When cubic CsPbCl3 (space group Pm-3m) is calculated with B3LYP, the bulk modulus B0 is 21 GPa. Measurements on it find a bulk modulus of 20.5 GPa (cubic perovskite, 323 K, adiabatic, from single-crystal constants, pulse ultrasonic elastic constants).

We ran PBE+D3 on cubic Laves phase Cr2Zr and found that its C33 is 263 GPa, its C44 is 60.7 GPa and its C66 is 60.7 GPa.

We ran vdW-DF2 on CaC2-type lutetium dicarbide and found that its E_form is -0.29 eV per atom. Experimentally, it has a formation enthalpy of -117 kJ/mol (298 K).

When D022 VPt3 (space group I4/mmm) is calculated with r²SCAN+D4, the mean atomic volume is 14.6 Å³ per atom. Experimentally, it has a volume of 14.36 Å³/atom (diffraction).